GaZr2TaO8 (No. 82) was studied in HSE06, where its theoretical direct gap Eg^dir equals 5.28 eV.
Within HSE06, Rb2VSe3 (Cmcm) is found to have a theoretical direct gap Eg^dir of 1.36 eV and a theoretical band gap with SOC of 1.36 eV.
Within HSE06, InGaAl2Te6 (P21) is found to have a theoretical direct gap Eg^dir of 2.27 eV, a theoretical band gap with SOC of 1.92 eV, a calculated density of 4.42 g/cm³ and a signed distance to the hull of all other phases (positive above) of 6 meV atom⁻¹.
Within HSEsol, Pr2ZnO4 (P42/ncm) (remark: 4f levels left out) is found to have a theoretical direct gap Eg^dir of 2.79 eV and a theoretical band gap with SOC of 2.78 eV.
PbBiVO5 (No. 12) was studied in HSE06, where its theoretical direct gap Eg^dir equals 3.93 eV and its theoretical band gap with SOC equals 3.48 eV.
alpha-quartz-type GaAsO4 (No. 152) was studied in HSE06, where its theoretical direct gap Eg^dir equals 5.49 eV and its theoretical band gap with SOC equals 5.41 eV.
Mg2ZrSn2Se8 (No. 19) was studied in r²SCAN, where its theoretical direct gap Eg^dir equals 1.07 eV.
Within r2SCAN+rVV10, Al4BiSb3 (No. 215) is found to have a theoretical direct gap Eg^dir of 1.10 eV.
Within HSE06, Ba2ScCl7 (P21) is found to have a theoretical direct gap Eg^dir of 5.14 eV.
rhombohedral Ba2BiSbO6 was studied in HSE06, where its theoretical direct gap Eg^dir equals 3.98 eV and its theoretical band gap with SOC equals 2.58 eV.
wurtzite-derived CdGeN2 was studied in r²SCAN, where its theoretical direct gap Eg^dir equals 1.45 eV.
Ba4Y3H17 (No. 148) was studied in HSE06, where its theoretical direct gap Eg^dir equals 3.89 eV and its theoretical band gap with SOC equals 3.89 eV.
Within r²SCAN, Lu2Sc4MoN8 (No. 8) is found to have a theoretical direct gap Eg^dir of 0.81 eV.
Within HSE06, SrCa2O3 (No. 70) is found to have a theoretical direct gap Eg^dir of 5.08 eV and a theoretical band gap with SOC of 5.06 eV.
CaZn(CO3)2 (No. 118) was studied in PBE0, where its theoretical direct gap Eg^dir equals 6.49 eV and its calculated density equals 3.06 g/cm³. When CaZn(CO3)2 (minrecordite, R-3) is measured, the density is 3.45 g/cm³.
Within r²SCAN, Ag2HgGeSe2S2 (No. 1) (spin-unpolarized) is found to have a theoretical direct gap Eg^dir of 0.67 eV.
Ag3In2(PO4)3 (No. 167) was studied in HSE06, where its theoretical direct gap Eg^dir equals 3.92 eV and its calculated density equals 4.99 g/cm³.
tetragonal BiOCl (P4/nmm) was studied in HSE06, where its theoretical direct gap Eg^dir equals 4.11 eV and its theoretical band gap with SOC equals 3.24 eV. As measured, BiOCl (P4/nmm) has a smallest direct gap of 3.5 eV (298 K, optical absorption) and a band gap of 3.22 eV.
CsSiTe2 (No. 121) was studied in HSE06, where its theoretical direct gap Eg^dir equals 2.79 eV and its theoretical band gap with SOC equals 2.71 eV.
LiCd11Zn11BO24 (P1) was studied in B3LYP, where its theoretical direct gap Eg^dir equals 2.08 eV, its calculated density equals 5.90 g/cm³ and its signed distance to the hull of all other phases (positive above) equals 83 meV atom⁻¹.
BaLaBiZnO6 (No. 7) was studied in r²SCAN, where its theoretical direct gap Eg^dir equals 1.29 eV.
Ca10(O2)(PO4)6 (No. 147) was studied in HSE06, where its theoretical direct gap Eg^dir equals 5.10 eV.
Within HSE06, GaAs3O9 (No. 9) is found to have a theoretical direct gap Eg^dir of 4.62 eV and a theoretical band gap with SOC of 4.62 eV.
NaSbS2 (No. 1) was studied in HSE06, where its theoretical direct gap Eg^dir equals 2.60 eV, its theoretical band gap with SOC equals 2.45 eV, its calculated density equals 3.44 g/cm³ and its signed distance to the hull of all other phases (positive above) equals 21 meV atom⁻¹. Measurements on NaSbS2 (alloy, Fm-3m) find a smallest direct gap of 2.0 eV (film, optical absorption). Measurements on NaSbS2 (monoclinic, C2/c) find a band gap of 1.73 eV (powder, 300 K, UV-Vis diffuse reflectance). Measurements on NaSbS2 (β, NaCl type, high-temperature modification, Fm-3m) find a density of 3.54 g/cm³ (directly measured, not X-ray density).